{"compound": "HfSiC2", "space_group": "P3m1, #156", "system": "gallium dopant on a silicon site (site 2 of 2), substituted fraction x = 1/8", "method": "DFT (PBEsol)", "unit cell dimension a [Å]": 3.329, "lattice constant c [Å]": 10.89, "relative change in volume per atom [%]": 0.894}
{"compound": "Pt4Se7Te", "system": "phosphorus dopant on a selenium site (site 4 of 7) in a sheet, substituted fraction x = 1/14", "method": "DFT (PBEsol)", "unit cell dimension a [Å]": 3.757, "unit-cell edge length b [Å]": 6.511, "out-of-plane distance between the outermost atoms [Å]": 7.583, "average bond length at the dopant site (3 nearest neighbors) [Å]": 2.394, "relative change in area per atom [%]": -0.335}
{"compound": "SrCd2As2", "space_group": "P-3m1, #164", "method": "DFT (r2SCAN)", "unit cell dimension a [Å]": 4.483, "lattice constant c [Å]": 7.456, "measured": "a = 4.46, c = 7.42 Å"}
{"compound": "beta-silicon carbide", "method": "DFT (PBEsol)", "unit cell dimension a [Å]": 4.359, "volumetric mass density [g/cm3]": 3.215, "average nearest-neighbor distance [Å]": 1.888, "average nearest-neighbor distance around Si (CN = 4) [Å]": 1.888, "measured": "a = 4.35 Å (fcc), density = 3.18 g/cm³ (β, 298 K, whisker)"}
{"compound": "Cs4NCl", "space_group": "P-43m, #215", "system": "silicon dopant on a nitrogen site, substituted fraction x = 1/4", "method": "DFT (PBEsol)", "unit cell dimension a [Å]": 7.342, "average bond length at the dopant site (4 nearest neighbors) [Å]": 3.510, "relative change in volume per atom [%]": 7.149}
{"compound": "Cd2SSe", "space_group": "R-3m", "system": "Cl substituting for S, 25% Cl", "method": "DFT (PBE)", "unit cell dimension a [Å]": 4.012, "lattice constant c [Å]": 19.58, "average bond length at the dopant site (6 nearest neighbors) [Å]": 2.900, "relative change in volume per atom [%]": 2.389}
{"compound": "ZrMoN2", "space_group": "P-6m2, #187", "method": "DFT (PBE)", "unit cell dimension a [Å]": 3.004, "lattice constant c [Å]": 5.650, "volumetric mass density [g/cm3]": 8.090, "average nearest-neighbor distance [Å]": 2.199, "minimum atomic pair distance r_min [Å]": 2.159}
{"compound": "GaAl4P5", "space_group": "Cm, #8", "system": "indium dopant on an aluminum site (site 1 of 4), substituted fraction x = 1/12", "method": "DFT (PBE)", "unit cell dimension a [Å]": 6.777, "unit-cell edge length b [Å]": 3.913, "lattice constant c [Å]": 16.13, "average bond length at the dopant site (4 nearest neighbors) [Å]": 2.536, "relative change in volume per atom [%]": 1.545}
{"compound": "yttrium niobate", "space_group": "P21, #4", "system": "hafnium dopant on an yttrium site, substituted fraction x = 1/4", "method": "DFT (PBEsol)", "unit cell dimension a [Å]": 5.134, "unit-cell edge length b [Å]": 5.191, "lattice constant c [Å]": 5.245, "average bond length at the dopant site (7 nearest neighbors) [Å]": 2.156, "relative change in volume per atom [%]": -2.095}
{"compound": "copper gallium sulfide", "space_group": "Pmn21, #31", "method": "DFT (r2SCAN)", "unit cell dimension a [Å]": 3.779, "unit-cell edge length b [Å]": 7.499, "lattice constant c [Å]": 5.305}
{"compound": "AuBi2", "space_group": "Fm-3m, #225", "method": "DFT (PBE)", "unit cell dimension a [Å]": 7.081, "volumetric mass density [g/cm3]": 11.51, "average nearest-neighbor distance [Å]": 3.066, "minimum atomic pair distance r_min [Å]": 3.066}
{"compound": "MgZnSi2O6", "space_group": "R3, #146", "system": "vanadium dopant on a silicon site (site 1 of 2), x_V = 7.14%", "method": "DFT (PBEsol)", "unit cell dimension a [Å]": 4.772, "lattice constant c [Å]": 13.70, "average bond length at the dopant site (6 nearest neighbors) [Å]": 1.911, "relative change in volume per atom [%]": 0.875}